First-principles data

Cs2Li2SeS (P21/m) / HSE06 / calculated bandgap 3.4 eV
Sr2Ca4Bi2MgSiO6 (Cmcm) / HSE06 / calculated bandgap 1.8 eV
Y5As6 (R-3m), no spin / r2SCAN / calculated bandgap 0.0 eV
SrCe(AsO4)2 (I-4m2) / HSE06 / calculated bandgap 3.0 eV
CaPd2Sn (P63/mmc) / HSE06 / calculated bandgap 0.0 eV
Mg6Ga2O9 (P-31m) / HSE06 / calculated bandgap 5.7 eV
Sr7GdAg8SiO4(AsO4)7 (Cm) / HSE06 / calculated bandgap 3.2 eV
SnGe9 (I-4) / HSE06 / calculated bandgap 0.6 eV [experiment: Ge0.9Sn0.1 (alloy, Fd-3m): smallest direct gap 0.53 eV (film, 59 nm, 82 K, photovoltage spectroscopy)]
B2 RbBr / HSE06 / calculated bandgap 5.4 eV [experiment: RbBr (rocksalt, Fm-3m): band gap 7.4 eV]
ZnIn30MoO32 (P4mm) / r2SCAN / calculated bandgap 0.2 eV
CsNaMg8Sb2Te6 (P-3m1) / HSE06 / calculated bandgap 1.7 eV
Zr6In2N (Fm-3m) / r2SCAN / calculated bandgap 0.0 eV
Ta3Ru12Ga10Ge (Cmmm) / r2SCAN / calculated bandgap 0.0 eV
BeGeAs2 (Pna21) / DD-RSH-CAM with spin-orbit coupling / calculated bandgap 1.0 eV
Pt2AgCd (R-3m) / r2SCAN+rVV10 / calculated bandgap 0.0 eV
TiN (P63/mmc) / r2SCAN / calculated bandgap 0.0 eV [experiment: TiN (rock-salt (B1), Fm-3m): band gap 0 eV (a metal, no gap)]
Sc4In2O9 (P-3c1) / HSE06 / calculated bandgap 5.4 eV
LiCaYMg3N4 (P1) / HSE06 / calculated bandgap 3.2 eV
BiHfS3Cl (Pnma) / HSE06 / calculated bandgap 2.3 eV
MgZnSi2As4 (I-4) / HSE06 / calculated bandgap 1.8 eV
COS (R3m) / HSE06 / calculated bandgap 5.9 eV
BeGaPSe (Pmn21) / HSE06 / calculated bandgap 2.3 eV
LiSbO3 (R-3) / r2SCAN / calculated bandgap 3.8 eV
LiBaCaNbO5 (P4/nmm) / HSE06 / calculated bandgap 4.5 eV